First-principles data

Task: estimate the CCSD(T)//ωB97X-D3(BJ) result for electron-impact ion-pair formation from gas-phase SbH$_{2}$I giving SbHI⁺ and H⁻ (remark: not checked against measurements).
Answer: thermochemical threshold energy at 0 K 9.98 eV

Task: estimate the ωB97M-V/SMD//B3LYP-D4 with 12 explicit outer waters result for the aqueous equilibrium HI ⇌ I⁻ + H⁺ (remark: the method's mean absolute error on like measurements is 1.1 log units; a species often fell apart among outer waters).
Answer: pKa at 25 °C -13.7 and standard Gibbs energy of reaction at 25 °C -78.4 kJ/mol

Task: estimate the r²SCAN with semicore states result for a Zn atom (bonded to 4 O at 1.90 to 2.07 Å) in amorphous indium gallium zinc oxide with an atomic ratio of In:Ga:Zn = 2:1:2 (melt-quench model no. 4, without defects) (remark: such values missed their lab check; a learned potential made the glass).
Answer: quadrupole coupling C_Q of ⁶⁷Zn -24.5 MHz

Task: estimate the PBE0-D3(BJ) result for the gas-phase reaction Ga(OEt)3 + H2O → Ga(OH)(OEt)2 + EtOH (remark: not checked against measurements).
Answer: reaction enthalpy at 298 K 0.4 kJ/mol and reaction entropy at 298 K and 1 bar 34 J/(mol K)

Q: What does rev-vdW-DF2//r²SCAN+rVV10 give for the reaction Ru(tmm)(CO)3 → Ru(tmm)(CO)2* + CO* (Ru(tmm)(CO)3 = tricarbonyl(trimethylenemethane)ruthenium) at a full inhibitor layer of 1-hexyne (bound by BuCCH → C6H9* + ½ H2; 6.1 per nm²), less one molecule per cell, on clean (111) facet of Cu (supercell area of 1.48 nm²) (remark: not checked against measurements; the inhibitors move aside, over an unknown barrier; the top may be a constrained point on the way into the layer)?
A: The transition-state energy (relative to the separated reactants) is 1.70 eV and the shift of the transition-state energy by the inhibitor (inhibited less uninhibited surface, each at its best site) is 1.77 eV.

Q: What does r²SCAN with HSE06 band edges give for Ga on Te's site in α-TeO2 [P41212] (with chemical potentials relative to the elements of 0 eV for Ga and 0 eV for Te) (remark: not checked against measurements)?
A: The formation energy with Fermi level at valence band top (charge -1) is 0.61 eV and the formation energy with Fermi level in mid gap is -1.47 eV.

Task: estimate the scalar-relativistic ωB97M-V result for a free pair of neutral palladium and platinum atoms (lowest electronic state found, head-on collision, vs. center-of-mass energy) (remark: not checked against measurements; lacks spin-orbit coupling, which matters here).
Answer: distance of closest approach (at 1 eV) 1.966 Å, distance of closest approach (at 3 eV) 1.866 Å, distance of closest approach (at 10 eV) 1.689 Å, distance of closest approach (at 30 eV) 1.475 Å and distance of closest approach (at 100 eV) 1.213 Å

Task: estimate the r²SCAN with HSE06 band edges result for Zr-site Nb in zirconium oxide [Pca2$_{1}$] (remark: less sure for a partly filled d or f shell; the host's gap may be too narrow; this method missed its lab check).
Answer: transition level above valence band (+1/0) 3.99 eV, transition level below conduction band (+1/0) 1.50 eV, transition level above valence band (0/-1) 4.37 eV and transition level below conduction band (0/-1) 1.13 eV

Task: estimate the ωB97M-V//ωB97X-D3(BJ) result for gaseous Mo(PH3)⁺ (cation of: (phosphine)molybdenum).
Answer: ground-state spin multiplicity 6

Q: What does HISS give for the O-site F dopant in amorphous InGaZnO (In/Ga/Zn = 10/1/1) (remark: a learned potential made the glass; not checked against measurements; some sites trap no further electrons; some of its traps are shallow in r2SCAN, and may ionise in a larger cell)?
A: The standard deviation over sites of the transition level (+1/-1) is 0.43 eV.

Task: estimate the r²SCAN on HSE06 geometries result for interstitial F next to interstitial O in 4H-silicon carbide (4H polytype, charge 0, spin 1/2, about Cs symmetry, nucleus: Si with 4 C at 1.85 to 1.89 Å, 1.85 Å from the atom with the most spin, mean of 2 alike) (remark: this charge is never the stable one).
Answer: net spin on the atom (in its Voronoi cell) 0.006 electrons

Q: What does RPBE ΔSCF on r²SCAN+rVV10 geometries give for an O atom (bonded to 2 Al and 2 Ru of the surface; one of 2 alike) of reacted O2 (split into 2 × O (on Al and Ru)) on bare RuAl(110) surface (coverage 1.00 × 10¹⁴ cm⁻²) (remark: not checked against measurements; other products may be lower)?
A: The core-level O 1s binding-energy shift (relative to O bonded to 2 H in gaseous H2O, after adding the adsorbate-free surface's work function) is -5.57 eV.

Task: estimate the transition-state theory on HSE06-D3(BJ)//r²SCAN+rVV10 result for tricarbonyl(cycloheptatriene)molybdenum adsorbed on a full inhibitor layer of (dimethylamino)trimethylsilane (bound by SiMe3(NMe2) + H* → SiC3H9* + C2H7N; 2.8 per nm²) on amorphous SiO$_{2}$ surface bearing 4.1 OH groups per nm² (1.45 nm² supercell, gas pressure 10 Pa) (remark: not checked against measurements; one patch of a glass that a learned potential made; the slab has a lower form; with estimated vibrations).
Answer: log10 of the equilibrium fractional coverage by the intact molecule, ignoring reactions (250 °C) -8.5

Task: estimate the HSE06 hybrid DFT result for Ga-site B next to interstitial H in gallium(III) arsenide (ground-state configuration in each charge state).
Answer: lowest principal value of the elastic dipole (positive if it expands the crystal) (charge +1, Fermi level at the valence band top) -6.0 eV, middle principal value of the elastic dipole (positive if it expands the crystal) (charge +1, Fermi level at the valence band top) -5.9 eV and highest principal value of the elastic dipole (positive if it expands the crystal) (charge +1, Fermi level at the valence band top) -0.8 eV

Task: estimate the RPBE//rev-vdW-DF2 result for Al(acac)(CH3) adsorbed on Al-terminated θ-CuAl2(001) precovered with 10.9 O per nm² (1.46 nm² cell, acac: acetylacetonate) (remark: the same calculation in rev-vdW-DF2 missed its lab check on clean surfaces; the surface itself rearranges; the layer rearranges into a lower form than its reference; the layer has a lower arrangement that the search missed; may include a further rebuilding of the surface).
Answer: formation energy (against Al(s), CH4(g), H2O(g) and H2(g)) 4.50 eV

Q: What does HSE06 on r²SCAN geometries give for a Ga atom (bonded to 4 O; 3.88 Å from the defect) at an O vacancy holding one H (charge +1; as H on metal; the missing O was bonded to 2 In and 1 Ga; nearest metals Ga at 2.0 Å, In at 2.1 Å, In at 2.7 Å, Ga at 3.0 Å and Zn at 3.3 Å) in a-InGaZnO$_{4}$ (low density, 5.53 g/cc) (remark: such values missed their lab check; a learned potential made the glass)?
A: The quadrupole coupling C_Q of ⁷¹Ga is -7.0 MHz.

Q: What does rev-vdW-DF2 give for the reaction TiCl4* + Si* → TiCl3* + SiCl* on Si-terminated C49-TiSi2(021) (axes a < c < b) (remark: this method puts whole depositions too far uphill; the surface itself rearranges)?
A: The reaction energy (each species adsorbed separately) is -1.22 eV.

Task: estimate the DD-r²SCAN + one-dimensional multiphonon theory with HSE06 coupling result for interstitial H in monoclinic hafnium dioxide [P2$_{1}$/c] (μ$_{tot}$(q = 0) = 1 μB, μ$_{tot}$(q = -1) = 0 μB) (remark: one charge is never the lowest (negative U); the host also self-traps holes; other routes probably dominate; near or past the s-wave limit, so it only shows fast capture; depends on where the coupling is taken; such values missed their lab check badly, and real capture can be far faster).
Answer: direct multiphonon capture cross-section at 300 K (hole capture at charge -1) 2.9e-18 cm²

Q: What does PBEsol on r²SCAN geometries give for interstitial Na in tungsten carbide [P$\bar{6}$m2] (remark: not checked against measurements)?
A: The solution energy (against bulk Na) is 11.62 eV.

Q: What does HSE06 + Boltzmann transport with a constant mean free path give for Bi$_{2}$Pd [I4/mmm] (r2SCAN-relaxed structure) (remark: not checked against measurements; without dispersion, so weakly bound layers or chains may lie too far apart; the lattice has imaginary phonons at 295 K in one or more functionals)?
A: The transverse orbital magnetoresistance Δρ/ρ (averaged over three axes, with field times mean free path at 100 T nm) is 1.2 %, the transverse orbital magnetoresistance Δρ/ρ (averaged over three axes, with field times mean free path at 1000 T nm) is 41 %, the longitudinal orbital magnetoresistance Δρ/ρ (averaged over three axes, with field times mean free path at 100 T nm) is 0.63 % and the longitudinal orbital magnetoresistance Δρ/ρ (averaged over three axes, with field times mean free path at 1000 T nm) is 19 %.

Task: estimate the r2SCAN meta-GGA result for Mg-site Cr in magnesia (defect charge +1, spin magnetic moment 3 μ$_{B}$).
Answer: displacement of Cr from the lattice site 0.00 Å

Q: What does r2SCAN meta-GGA give for Cu$_{6}$P$_{5}$Sr$_{2}$ [I4/mmm]?
A: The lattice constant a is 4.091 Å and the lattice constant c is 24.545 Å.
In the lab, it shows a = 4.116, c = 24.649 Å (293 K, diffraction).

Q: What does HSE06 ΔSCF on r²SCAN geometries give for an O atom (neighbours Ga at 1.84 Å (which has 4 O), Ga at 1.86 Å (5 O), Zn at 1.91 Å (5 O)) in amorphous indium gallium zinc oxide with an atomic ratio of In:Ga:Zn = 1:3:2 (melt-quench model no. 3, without defects) (remark: not checked against measurements; a learned potential made the glass)?
A: The core-level O 1s binding-energy shift (relative to its element's mean in the defect-free film) is 0.07 eV.

Q: What does a collision-limit estimate on ωB97M(2)//PBE0-D3(BJ) give for the gas-phase reaction Zr(vinyl)4 → Zr(vinyl)3 + vinyl (remark: not checked against measurements)?
A: The log10 of an upper bound on the high-pressure rate constant in s⁻¹ (200 °C) is -15.9, the log10 of an upper bound on the high-pressure rate constant in s⁻¹ (300 °C) is -9.8 and the log10 of an upper bound on the high-pressure rate constant in s⁻¹ (400 °C) is -5.6.